First-principles data

Calculations on indium aluminum arsenide (InAl$_2$As$_3$) (I-4m2) (on the lattice of InAl2P3) with MACE-MPA-0 (machine-learned potential) yield a lowest q = 0 optical phonon frequency ν$_{opt}$ (minus sign if imaginary) of 54.86 1/cm. Calculations on Pt4Pd4ZnAg (C2/m) with LDA (remark: doubtful: it includes the strain energy of another functional's geometry) yield a Pt$_2$Pd$_2$Zn–Pt$_2$Pd$_2$Ag mixing energy (Immm endmembers as reference) of -0.741 meV per atom. With PBEsol, we obtain for Na$_2$InYIBr$_5$ (P1) (on the lattice of Na2InSbIBr5) (remark: without LO-TO splitting) an ω$_{max}$(Γ) of 184 1/cm. With r2SCAN+SOC, we obtain for intermetallic BaRhZn$_2$ (R-3m) a formation energy per atom of -0.37 eV per atom. With PET-OMat-S+D3(BJ) (machine-learned potential), we obtain for ICl (Cmcm) (remark: doubtful: it relaxed to a cell whose proportions differ from the given one's by over 8%; without LO-TO splitting) an ω$_{max}$(Γ) of 253 1/cm. With PBEsol, we obtain for intermetallic ScAgAlSn (Pmmm) an electrical resistivity at 300 K of 11.2 μΩ-cm. With HSE06, we obtain for Sr2LaTaO6 (R-3) (on the lattice of Ca2LaTaO6) (remark: without LO-TO splitting) an ω$_{max}$(Γ) of 835 1/cm. Calculations on intermetallic Cu$_2$Au (Cmcm) with r²SCAN yield an electrical resistivity at 300 K of 3.5 μΩ-cm. Calculations on cesium lead bismuth iodide (CsPbBiI$_6$) (P312) with PBEsol+D3(BJ) (remark: doubtful: it includes the strain energy of another functional's geometry) yield a formation energy per atom of -1.05 eV per atom. Calculations on In (I4/mmm) (+1.5% biaxial strain in the (100) plane) with rev-vdW-DF2 yield a density of electronic states g(E) within roughly 0.2 eV on either side of the Fermi level of 0.448 states/eV per atom, an average Fermi velocity of 14.76 10⁵ m/s, a direction-averaged Drude plasma frequency of 9.932 eV, a direction-averaged resistivity scaling figure of merit (ρ$_{0λ}$) of 7.639 10⁻¹⁶ Ω m² and a half-trace of the in-plane stress tensor (compression negative) of 0.900 GPa. In the lab, unstrained In (I4/mmm) shows a plasma energy of 10.9 eV (unrestricted Drude plus two-Lorentz fit). Calculations on anatase TiO2 (I41/amd) with r²SCAN yield a lowest q = 0 optical phonon frequency ν$_{opt}$ (minus sign if imaginary) of 137.7 1/cm. With r²SCAN, we obtain for TeSe$_3$O (P1) (-2% biaxial strain in the (010) plane) (remark: without LO-TO splitting) an ω$_{max}$(Γ) of 668 1/cm. With HSE06, we obtain for titanium molybdenum phosphide (TiMoP$_2$) (P-3m1) a formation energy per atom of -0.95 eV per atom. Calculations on AlPS$_4$ (I-4) with MS-PBEl yield a calculated band-gap energy of 2.86 eV. With vdW-DF2, we obtain for Ta$_2$GeC (P6$_3$/mmc) a formation energy per atom of -0.34 eV per atom. With HSE06, we obtain for intermetallic MgLaCu$_2$ (Fm-3m) (+1.2% biaxial strain in the (111) plane) a lowest q = 0 optical phonon frequency ν$_{opt}$ (minus sign if imaginary) of 57.33 1/cm. With PBEsol, we obtain for TaTiRh4Al6 (I4/mmm) a bulk modulus B of 180 GPa. With PBEsol, we obtain for Mg2HfO4 (Fd-3m) (at 16 GPa) a calculated band-gap energy of 4.78 eV. Calculations on cesium potassium sodium antimonide (CsKNaSb) (P-3m1) with PET-OMat-S (machine-learned potential) (remark: without LO-TO splitting) yield an ω$_{max}$(Γ) of 139 1/cm. With LDA, we obtain for GaB$_2$As$_2$Sb (I-4m2) a formation energy per atom of 0.14 eV per atom. With r2SCAN+SOC, we obtain for C15 NbCo$_2$ (Fd-3m) (+2% uniaxial strain along [111]) an atomic volume of 12.5 Å3/atom. As measured, unstrained NbCo2 (Fd-3m) has a volume of 12.95 Å³/atom (diffraction). With AM05, we obtain for intermetallic YZrAl$_4$ (F-43m) a density of electronic states g(E) within roughly 0.2 eV on either side of the Fermi level of 0.367 states/eV per atom. Calculations on intermetallic MgYAlSn$_2$ (P3m1) (on the lattice of MgYAlGe2) with PET-OMat-S (machine-learned potential) (remark: without LO-TO splitting) yield an ω$_{max}$(Γ) of 312 1/cm. Calculations on zirconium titanium selenide (ZrTiSe$_4$) (P2/m) (+3% biaxial strain in the (100) plane, other dimensions held) with r2SCAN+D3(BJ) (remark: without LO-TO splitting) yield an ω$_{max}$(Γ) of 270 1/cm. With PET-OMAD-S (machine-learned potential), we obtain for In$_5$B$_2$Sb$_3$As$_4$ (R3m) a bulk modulus B of 56 GPa. With r²SCAN, we obtain for AlGa$_4$Sb$_2$As$_3$ (Cm) a theoretical density of 5.120 g/cc, a mean NN distance of 2.493 Å, a lattice constant a of 13.74 Å, a length of lattice vector b of 4.147 Å, a cell parameter along the c axis of 10.14 Å and a lattice parameter β (conventional cell) of 119.6 deg. With PBEsol, we obtain for magnesium copper silver antimonide (Mg$_2$CuAgSb$_2$) (P-4m2) a speed of sound (longitudinal, polycrystalline) of 4.240 km s⁻¹, a polycrystalline transverse sound velocity of 2.189 km s⁻¹ and a θ$_D$ from elastic constants of 264.3 K. Calculations on indium gallium telluride (In$_2$GaTe$_3$) (P-3m1) (-2% biaxial strain in the (0001) plane) with PET-MAD-S 1.6 (machine-learned potential) yield a ΔE vs. the undeformed cell of 4.571 meV per atom and a half-trace of the in-plane stress tensor (compression negative) of -1.323 GPa. Calculations on intermetallic Nb$_4$Au (C2/m) with PBEsol (remark: without LO-TO splitting) yield an ω$_{max}$(Γ) of 216 1/cm. With PBEsol, we obtain for cadmium mercury zinc sulfide (CdHg$_2$ZnS$_4$) (R3m) (remark: doubtful: the gap is so narrow that the bands may be inverted) a hole conductivity effective mass (directional harmonic mean) of 0.090 m0. Calculations on wurtz-kesterite Li$_2$ZnGeSe$_4$ with r²SCAN yield an atomic volume of 23.5 Å3/atom. Measurements on it find a volume of 23.15 Å³/atom (296 K, diffraction). With HISS, we obtain for intermetallic TaZnNi (P6$_3$/mmc) a density of electronic states g(E) within roughly 0.2 eV on either side of the Fermi level of 0.365 states/eV per atom.